Simulation summary

crystal & symmetry & system & method & result & measured \\
\hline
tetragonal GaIn$_{5}$Cu$_{2}$P$_{4}$S$_{4}$ & I-42m, tetragonal & - & DFT (r2SCAN) & average volume per atom 22.7 Å^3/atom & - \\
CuClI & P-1 & +0.75% uniaxial strain along [100] & rev-vdW-DF2 & average volume per atom 25.8 Å^3/atom & - \\
Nb3Co2Cu & P4/mmm & - & DFT-LDA & average volume per atom 13.7 Å^3/atom & - \\
monoclinic CmS$_{2}$ & P2$_{1}$/m, monoclinic & +0.8% [001] uniaxial strain & DFT (PBEsol) & magnetic moment per atom 0.00 μB/atom & - \\
tetragonal uranium platinum silicide UPt$_{2}$Si$_{2}$ & P4/nmm, tetragonal & - & DFT (PBEsol) & average volume per atom 16.9 Å^3/atom & volume 17.07 Å³/atom (diffraction) \\
orthorhombic Zn$_{2}$LaGeC & Cmcm, orthorhombic & +1.6% equibiaxial strain in (001), other strain components zero & WC & D(E) averaged from about 0.2 eV below to about 0.2 eV above E$_{F}$ 0.420 states/eV per atom & - \\
ReWSeS$_{3}$ & - & isolated sheet & DFT (PBEsol) & calculated E$_{gap}$ 0.00 eV & - \\
monoclinic Zr-Pt-Ni compound Zr$_{2}$PtNi & P2$_{1}$/m, monoclinic & - & PET-OMat-S (machine-learned potential) & lowest zone-center optical phonon frequency (negative if imaginary) 68.00 cm^-1 & - \\
monoclinic BiLa$_{4}$SbSe$_{2}$ & P2/m, monoclinic & - & hybrid DFT (HSE06) & E$_{f}$ -1.80 eV/atom & - \\
monoclinic NiSi$_{2}$P$_{3}$ & Cm, monoclinic & - & DFT (r2SCAN) & lattice constant a 6.254 angstrom; lattice parameter b 10.86 angstrom; unit-cell edge length c 6.409 angstrom; mass density 3.353 g/cm3; average nearest-neighbor distance 2.194 angstrom; angle β between the conventional lattice vectors a and c 109.1 deg & - \\
trigonal Ba$_{3}$OS$_{2}$ & P-3m1, trigonal & P3m1-ordered, unlike-pair fraction 17% & PBEsol+D3 & directionally averaged hole effective mass (harmonic mean) 0.682 m0 & - \\
trigonal Mo$_{4}$S$_{7}$Te & P3m1, trigonal & - & rVV10 & mass density 5.246 g/cm3; average nearest-neighbor distance 2.467 angstrom; lattice constant a 3.261 angstrom; unit-cell edge length c 25.30 angstrom; mean distance between the molybdenum site and the 6 closest atoms 2.480 angstrom & - \\
monoclinic CH$_{7}$N$_{7}$O$_{4}$ & Pc, monoclinic & - & r2SCAN+D3(BJ) & lattice constant a 3.390 angstrom; lattice parameter b 7.283 angstrom; unit-cell edge length c 13.79 angstrom; mass density 1.772 g/cm3; average nearest-neighbor distance 1.116 angstrom; angle β between the conventional lattice vectors a and c 94.55 deg & a = 3.599 Å (single crystal, 293 K, single-crystal X-ray diffraction, on the paper's own axes) \\
Ti2Al3Ir3 & R-3m & - & PET-OMat-S (machine-learned potential) & E$_{f}$ -0.68 eV/atom & - \\
alpha-Cu$_{2}$BaSe$_{2}$ & - & ε$_{biax}$ = +1.2% in the (001) plane & DFT (r2SCAN) & conduction-band effective mass 0.20 m0 & - \\
cubic W-Ni compound W$_{3}$Ni & Pm-3n, cubic & - & DFT-LDA & D(E) averaged from about 0.2 eV below to about 0.2 eV above E$_{F}$ 1.047 states/eV per atom & - \\